{"formula": "orthorhombic Y2ZnS4(121) surface", "sg": "Pnma", "xc": "r2SCAN meta-GGA", "γ_surf [J/m2]": 0.70}
{"formula": "monoclinic Bi3InSn2Se8", "sg": "C2/m", "xc": "r2SCAN+rVV10", "density [g/cm^3]": 6.91, "E_coh [eV atom⁻¹]": 3.22, "expt.": "density 6.954 g/cm³ (monoclinic, calculated from X-ray cell)"}
{"formula": "rhombohedral Sr3GeS4", "sg": "R3m", "xc": "HSE06 hybrid DFT", "calculated bandgap [eV]": 1.91}
{"formula": "HfRhGe", "sg": "P-62m", "xc": "r2SCAN meta-GGA", "shear modulus μ [GPa]": 82, "Young modulus [GPa]": 216}
{"formula": "orthorhombic Ga4Se3", "sg": "Pnnm", "xc": "HSE06 hybrid DFT", "calculated smallest direct gap [eV]": 1.09, "calculated electronic band gap Eg with SOC included [eV]": 1.08}
{"formula": "wurtzite-derived MnGeN2", "xc": "r2SCAN meta-GGA", "volume [Å³ per atom]": 11.8}
{"formula": "ZnNiPt2O6", "sg": "Cmmm", "case": "species: O2", "xc": "r2SCAN meta-GGA", "energy required to liberate one O2 molecule [eV per molecule]": 1.32, "mass loss as O2 in the first decomposition step [%]": 1.7}
{"formula": "trigonal Ag2InAlO4", "sg": "P-3m1", "xc": "r2SCAN meta-GGA", "volume [Å³ per atom]": 12.8}
{"formula": "MnFeAl", "sg": "P63/mmc", "xc": "r2SCAN meta-GGA", "formation enthalpy [eV atom⁻¹]": -0.17}
{"formula": "hexagonal LuNi5", "sg": "P6/mmm", "xc": "r2SCAN meta-GGA", "volume [Å³ per atom]": 12.9, "expt.": "volume 13.39 Å³/atom (diffraction)"}
{"formula": "cubic Laves phase LaIr2(100) surface", "xc": "r2SCAN meta-GGA", "γ_surf [J/m2]": 1.79}
{"formula": "orthorhombic Zr2SnO5", "sg": "Pmmn", "xc": "r2SCAN meta-GGA", "volume [Å³ per atom]": 13.4}
{"formula": "hexagonal YRh6As4(20-21) surface", "sg": "P-6m2", "xc": "r2SCAN meta-GGA", "DFT-r2SCAN adsorption energy of atomic oxygen [eV]": -0.62, "DFT-r2SCAN adsorption energy of atomic carbon [eV]": 2.04, "difference in adsorption energies (C minus O) at the r²SCAN level [eV]": 2.653}
{"formula": "cubic Ti4ON3", "sg": "Pm-3m", "xc": "r2SCAN meta-GGA", "density [g/cm^3]": 5.45, "ΔE vs. competing phases [meV per atom]": 59, "E_coh [eV atom⁻¹]": 6.58, "N(EF) [per eV per atom]": 0.47}
{"formula": "Gd4N2S3", "sg": "C2/m", "xc": "r2SCAN meta-GGA", "formation enthalpy [eV atom⁻¹]": -2.16}
{"formula": "Lu2MgS4", "sg": "Fd-3m", "xc": "r2SCAN+rVV10", "volume [Å³ per atom]": 23.2, "expt.": "volume 23.44 Å³/atom (diffraction)"}